UAsTe (space group P4/nmm) / PBEsol / net moment 0.75 μB per atom [measured: UAsTe (I4/mmm): saturation moment per atom 0.43 μB (magnetization)]
Al$_5$Co$_2$Sc (space group I4/mmm, tetragonal) / PET-OMat-S (machine-learned potential) / elastic constant C44 84.09 GPa / Poisson's ratio (Hill average) 0.207 / longitudinal speed of sound in a polycrystal 7.056 km/s / transverse speed of sound in a polycrystal 4.291 km/s / elastic Debye temperature 577.9 K
In$_5$Ir$_2$ (space group C2/c, monoclinic) / PET-OMat-S (machine-learned potential) / volume 21.3 Å³ per atom
VNbBr$_6$ (space group P-31m, trigonal), lattice parameters set to NbVI$_6$ values / LAK / largest spin moment on one atom 2.544 μB
Si$_3$C$_2$Sn (space group P3m1, trigonal), biaxially strained by +0.75% in the (0001) plane / MACE-MPA-0 (machine-learned potential) / energy relative to the unstrained cell 0.978 meV/atom / mean in-plane stress, positive in tension 1.351 GPa
ST12 germanium / r2SCAN / bulk modulus 63 GPa [measured: bulk modulus 76 GPa (Ge-III, st12, pressure derivative fixed at 5, compression)]
MoW$_3$S$_8$ (space group Imm2, orthorhombic), under an applied pressure of 2 GPa / r2SCAN+D3(BJ) / volume 17.3 Å³ per atom
Li$_3$Ti$_5$ (space group P4/mmm, tetragonal) / PBEsol / density of states within about 0.2 eV of the Fermi level 0.961 states/eV per atom / shear modulus (Hill average) 12.38 GPa / Young's modulus (Hill average) 34.06 GPa / elastic constant C11 92.69 GPa / elastic constant C12 20.61 GPa / elastic constant C13 29.15 GPa
Ga$_2$Zn$_3$CdAg$_2$S$_8$ (space group P1, triclinic), under an applied pressure of 8 GPa / r2SCAN / volume 19.4 Å³ per atom
CoCu5 (space group P2/m) / HSE12s / net moment 0.33 μB per atom
Be$_4$CsAs$_3$ (space group P4/mmm, tetragonal) / mTASK / mean electron mass 0.36 electron masses
AlCuAg$_2$Sc$_4$ (space group R-3m, rhombohedral) / HSE03 (remark: doubtful: differences from other cells or methods may come from unequal k-meshes, smearings or other settings) / shear modulus (Hill average) 39.93 GPa / Young's modulus (Hill average) 103.4 GPa / elastic constant C11 147.0 GPa / elastic constant C12 61.77 GPa / elastic constant C13 43.75 GPa / elastic constant C33 162.2 GPa
Ni$_9$FeHf$_2$ (space group P4/mmm, tetragonal) / MACE-MPA-0 (machine-learned potential) / shear modulus (Hill average) 93.32 GPa / Young's modulus (Hill average) 240.2 GPa / elastic constant C11 283.1 GPa / elastic constant C12 137.9 GPa / elastic constant C13 143.1 GPa / elastic constant C33 275.4 GPa
Ag$_6$AuCuSc$_4$ (space group I4mm, tetragonal) / r2SCAN+rVV10+SOC / energy of formation -0.38 eV per atom
Al$_4$Ni$_3$Ru$_2$W (space group P4mm, tetragonal) / HSE06 / calculated band gap 0.00 eV
Y$_2$TeS (space group R-3m, rhombohedral) / RPA@r2SCAN (remark: doubtful: it includes the strain energy of another functional's geometry) / energy of formation -1.94 eV per atom
Ge2Si3 (space group Imma) / PBEsol / energy of formation 0.01 eV per atom
Ni$_2$BaSb$_2$ (space group I4/mmm, tetragonal) / PBEsol / energy of formation -0.57 eV per atom
RuCoFeGe (space group R3m, rhombohedral) / PBEsol / net moment 1.13 μB per atom [measured: RuCoFeGe (F-43m): saturation moment per atom 1.25 μB (5 K, isothermal magnetisation)]
BiPbIn (space group Cm, monoclinic) / HSE06 / density of states within about 0.2 eV of the Fermi level 0.431 states/eV per atom
In$_3$Rh$_4$Sc (space group R-3m, rhombohedral), [1-100], [0001] shear strain component = +4.5% / PBEsol+DMFT / largest lasting moment of a d shell in the paramagnet 0.084 μB / largest instantaneous moment of a d shell 1.153 μB / mass enhancement of the quasiparticles 1.112
Pt$_2$Ru$_5$Si$_2$Ge$_2$ (space group P3m1, trigonal) / r2SCAN (remark: doubtful: it includes the strain energy of another functional's geometry) / energy of formation -0.20 eV per atom
CsAgF4 (space group P4/mmm) / SevenNet-0 (machine-learned potential) / bulk modulus 38 GPa
ScCa$_3$NSb$_2$ (space group Immm, orthorhombic) / M06-SX / calculated smallest direct gap 0.928 eV
GaIn$_7$Se$_4$S$_4$ (space group P3m1, trigonal), +0.75% [0001] uniaxial strain / PET-OMat-S+D3(BJ) (machine-learned potential) / energy relative to the unstrained cell 0.169 meV/atom / uniaxial stress, positive in tension 0.250 GPa
TiPdNiGa (space group F-43m) / AM05 / energy of formation -0.60 eV per atom
D019 GaFe$_3$ (space group P6$_3$/mmc, hexagonal), biaxially strained by +3% in the (0001) plane / PBEsol / calculated band gap 0.00 eV
Cu$_2$BeGeSe$_4$ (space group I-42m, tetragonal) / HSE06 / calculated smallest direct gap 0.802 eV
CrPdSe$_4$ (space group P2/m, monoclinic) / r2SCAN+rVV10 / net moment 0.44 μB per atom
MgZn2Se3 (space group I-4m2) / PBEsol / mean electron mass 0.12 electron masses
Au$_2$MnCa (space group Fm-3m, cubic) / r2SCAN (remark: without LO-TO splitting) / top optical phonon 228 cm⁻¹
Hf5CN4 (space group R-3m) / r2SCAN / volume 11.7 Å³ per atom